TiNb₂TaC₄ in P2/m, biaxially strained by +1.2% in the (100) plane | DFT-PBE | mean atomic volume: 11.2 Å3/atom
AuGa₈Sb in C222 | DFT (r2SCAN) | mean atomic volume: 19.7 Å3/atom
Pt2NiCu9 in P4/mmm, +1.2% shear strain between [001] and [100] | EAM (force field) | E_strain: 0.462 meV/atom | shearing stress (τ): 1.056 GPa
2H-tungsten diselenide in P6₃/mmc, biaxially strained by -1% in the (0001) plane | HSE06@PBE | computed bandgap energy: 1.28 eV [experiment: unstrained WSe2 (P63/mmc): band gap 1.2 eV (indirect)]
Co2PtNi in C2/m, +1.2% biaxial strain in the (001) plane | DFT-PBE | total magnetic moment per atom: 1.10 μ_B/atom
MoO₂ (molybdenum dioxide) in P4₂nm, with the lattice vectors of MnO₂ | DFT-PBE | mean nearest-neighbour distance: 1.850 Å | ⟨d_NN⟩ (Mo site, 6-fold coordination): 1.910 Å
CoGa2O4 in Fd-3m, +1% uniaxial strain along [110] | SevenNet-0+D3(BJ) (machine-learned potential) | E_strain: 0.481 meV/atom | tension-positive uniaxial stress: 1.444 GPa
MnVAs₂ in P3̄m1, with the lattice vectors of MnVSb₂ | DFT-PBE | total magnetic moment per atom: 1.31 μ_B/atom
Ge₂Sc₂Te₅ in P3̄m1, biaxially strained by +2.4% in the (0001) plane | rVV10 | mean atomic volume: 30.6 Å3/atom
WMo7N8 in P-6m2, +1.6% biaxial strain in the (0001) plane | DFT-PBE | unit-cell parameter a: 2.905 Å | c-axis length: 22.63 Å | ρ_calc: 9.714 g/cc | mean nearest-neighbour distance: 2.173 Å | distance from tungsten to the closest atom in its first coordination shell: 2.150 Å | longest W bond length in the first coordination shell: 2.150 Å
LiAlNCl in R3m | PBE+D3(BJ) | mean atomic volume: 11.9 Å3/atom
Rb₂AgPO₄ in P2₁/m, under 9 GPa | DFT-PBEsol | computed E_g^dir: 2.594 eV
c-boron nitride, under 1.5 GPa | DFT (r2SCAN) | unit-cell parameter a: 3.605 Å | ρ_calc: 3.518 g/cc | mean nearest-neighbour distance: 1.561 Å | distance from boron to the closest atom in its first coordination shell: 1.561 Å | longest B bond length in the first coordination shell: 1.561 Å | change in cell volume: -0.380 % [experiment: BN (cubic (β), F-43m) at ambient pressure: density 3480 kg/m³; BN (zinc blende, F-43m): a = 3.615 Å (high-pressure form)]
C₂Si₃O₁₀ in C2 | DFT-PBE | CBM effective mass: 0.66 m_e
zincblende boron antimonide | GLLB-SC | CBM effective mass: 0.34 m_e
LaScAl₂O₆ in P4/mmm, under 20 GPa | DFT-PBE | harmonic mean of the directional hole effective masses: 0.825 m_e
CdIn₂Se₂Te₂ in C2 | DFT-PBE | distance from tellurium to the closest atom in its first coordination shell: 2.820 Å | longest Te bond length in the first coordination shell: 2.856 Å
NbWV₂O₈ in Imm2 | DFT (r2SCAN) | total magnetic moment per atom: 0.42 μ_B/atom
BeGeAs₂ in R3m, with the lattice vectors of BeSnAs₂ | DFT-PBE | density of states within about 0.2 eV of the Fermi energy: 0.081 states/eV per atom
Ga2S3 in Imm2, at 2 GPa | DFT (LDA) | unit-cell parameter a: 3.576 Å | cell parameter along the b axis: 10.73 Å | c-axis length: 5.088 Å | ρ_calc: 4.008 g/cc | mean nearest-neighbour distance: 2.222 Å | distance from sulfur to the closest atom in its first coordination shell: 2.184 Å [experiment: Ga2S3 (Cc) at ambient pressure: density 3.65 g/cm³ (298 K)]
ScAgGe in P6̄2m | DFT (LDA) | enthalpy of formation: -0.66 eV per atom
IrPtSi₂ in Pmc2₁, +5.4% [010]/[100] shear strain | DFT-PBEsol | density of states within about 0.2 eV of the Fermi energy: 0.151 states/eV per atom | E_strain: 14.85 meV/atom | shearing stress (τ): 6.062 GPa
InGaNSb in R3m, biaxially strained by +1% in the (0001) plane | DFT-PBEsol (remark: doubtful) | average v_F: 4.592 10⁵ m/s | E_strain: 1.337 meV/atom
Hf2Sn2SeS7 in P1, +1.5% biaxial strain in the (001) plane | DFT-PBEsol | mean atomic volume: 20.6 Å3/atom
K₂CdSe₂O₆ in R3̄m | HSE06@PBE | computed bandgap energy: 5.06 eV [experiment: band gap 4.77 eV (powder, UV-vis diffuse reflectance)]
InTaO₄ (indium tantalate) in Cmmm, biaxially strained by +2% in the (100) plane | DFT-PBE | computed bandgap energy: 2.38 eV
Ge4S2SeTe in Pm | DFT (LDA) | enthalpy of formation: -0.23 eV per atom
ScYAl₂N₄ in P2/m | DFT-PBEsol | mean atomic volume: 10.5 Å3/atom
GeSi₄ in R3m, +1.5% equibiaxial strain in (0001), other strain components zero | Tersoff (force field) | E_strain: 6.488 meV/atom | mean biaxial stress (tension positive): 3.272 GPa
NbMo₂ReS₈ in P6̄m2 | DFT-PBEsol | density of states within about 0.4 eV of the Fermi energy: 0.395 states/eV per atom | spin polarization near the Fermi level: 6.65 % | largest single-site spin moment (m_max): 0.282 μB
LaYS₃ (lanthanum yttrium sulfide) in P3m1, uniaxial ε_[112̄0] = +1%, ε_⊥ = 0 | DFT-PBEsol (remark: without LO-TO splitting) | top zone-centre optical mode: 284 cm⁻¹
P₂Se₃ (diphosphorus triselenide), two-dimensional crystal, in-plane uniaxial ε = -1%, ⊥ shortest lattice translation | HSEsol | computed E_g^dir: 2.889 eV